First-principles data

Calculations on a sheet of 3R-MoSSe (R3m) (4 layers) with DFT-LDA (remark: doubtful) yield an E_vac − E_VBM of 5.97 eV. Calculations on the (010) surface of Ba2AlSb (Amm2) (7.9 Å film) with PET-OMat-S (machine-learned potential) yield a surface energy σ of 0.48 J m-2. When GaTe0.5Se0.5 (alloy, monoclinic, C2/m) is measured, the band gap is 1.8 eV (nanostructure, photoluminescence). With DFT-LDA, we obtain for Ga2TeSe (P63mc) a calculated band gap Eg of 0.30 eV. With r2SCAN+D4, we obtain for a nanosheet of indium monoselenide (R3m) (3 layers) an E_vac − E_VBM of 5.75 eV. Experiment gives C (graphene, P63/mmc) a work function of 4.34 eV (monolayer, film). With DFT (PBE), we obtain for a nanosheet of carbon (Fmmm) (3 layers) a WF of 4.25 eV. Calculations on Pb replacing In (next to 9 Ta) in Ta6In5 (P63/mmc) (1 in 20) with DFT (PBE) yield an a of 9.470 Å, a c of 5.705 Å, a mean dopant–neighbour distance over the 9 closest atoms of 3.023 Å and a relative change in volume per atom of 0.175 %. Calculations on a RuIr5(010) slab (C2/m) (12.1 Å film) with r2SCAN meta-GGA (remark: doubtful: it includes the strain energy of another functional's geometry) yield a surface energy σ of 3.21 J m-2. With DFT (PBEsol), we obtain for an ordered InP0.5As0.5(11-20) slab (R-3m) (7.8 Å film) (remark: doubtful: the k-mesh, or the interpolation on it, may be too coarse) a density of states within about 0.2 eV of the Fermi energy of 0.452 states/eV per atom. With GFN1-xTB (tight binding), we obtain for In2GaAl3P6 (P31m) an atomic volume of 23.1 Å^3/atom. Calculations on Cs4Li2InGaCl12 (I4/mmm) with HSE06@PBE yield a calculated band gap Eg of 2.16 eV. Calculations on Cs3AgCl4 (Pm-3m) with DFT (PBEsol) yield a ρ_calc of 3.713 g/cm³, a mean nearest-neighbour distance of 3.309 Å, an a of 6.619 Å, a Cs–neighbour distance averaged over the 6 closest atoms of 3.309 Å and an Ag–neighbour distance averaged over the 6 closest atoms of 3.309 Å. In experiments on GaSe (P-6m2), the band gap is 2.0 eV (300 K). With HSE06@PBE, we obtain for gallium selenide (P-6m2) a calculated band gap Eg of 1.49 eV.